How well do first-principles methods describe eta-Ti4Cu2O?

Lattice constant a: lab: 11.49 Å (Fe3W3C type, X-ray diffraction) | calculated: DFT-PBEsol 11.3 Å; DFT (r2SCAN) 11.39 Å
Volume: lab: 13.35 Å³/atom (diffraction) | calculated: DFT (r2SCAN) 13.19 Å³/atom